DFT results

GaYN2 (R-3m, no. 166); AM05 (remark: doubtful: the cell is unstable against strain in DFT); bulk modulus 181 GPa
Ge2SbGaTe5 (P3m1, no. 156); rev-vdW-DF2; volume 28.4 Å³/atom
SnSi5C2Ge4 (Cm), +1.6% uniaxial strain along [100]; DFT-LDA; density of states within about 0.4 eV of the Fermi level 0.066 states/eV per atom; energy relative to the unstrained cell 2.084 meV/atom; uniaxial stress, positive in tension 2.359 GPa
VSi3C4 (P3m1, no. 156); PET-OMat-S (machine-learned potential); formation energy -0.09 eV/atom
HgZnS2 (P63mc), +2.4% uniaxial strain along [11-20], other dimensions held; MACE-MPA-0+D3(BJ) (machine-learned potential); lowest optical phonon at the zone centre (negative if imaginary) 27.49 cm⁻¹
FePt3 (C2/m, no. 12); DFT (PBEsol) (remark: not the ground state); formation energy -0.12 eV/atom; vs measured: FePt3 (Pm-3m): formation enthalpy = -82.78 kJ/mol (high-temperature direct synthesis calorimetry)
hafnium(IV) oxide (P42/nmc, no. 137), biaxial ε_∥ = -3%, (001) plane; DFT (PBEsol) (remark: without LO-TO splitting); highest zone-center phonon frequency 738 cm-1; vs measured: unstrained HfO2 (monoclinic, P21/c): highest zone-centre phonon = 774 cm⁻¹ (highest Raman-active mode, Raman spectroscopy)
MnP-type platinum monosilicide; MACE-MPA-0 (machine-learned potential); shear modulus (Hill average) 66.05 GPa; Young's modulus (Hill average) 177.9 GPa
Ga4Sb3Bi (Amm2); PET-OMAD-S (machine-learned potential); volume 29.3 Å³/atom
VWS2Se2 (P3m1, no. 156), biaxial ε_∥ = -1%, (0001) plane; PBE+rVV10L; density of states within about 0.2 eV of the Fermi level 0.253 states/eV per atom; spin polarisation near the Fermi level -34.78 %; largest spin moment on one atom 0.751 μB
AlGaInSb3 (P3m1, no. 156); DFT (r2SCAN); elastic Debye temperature 246.8 K
Pb2KPCl2 (P-6m2, no. 187), at a pressure of 8 GPa; PBE+D3(BJ); volume 24.5 Å³/atom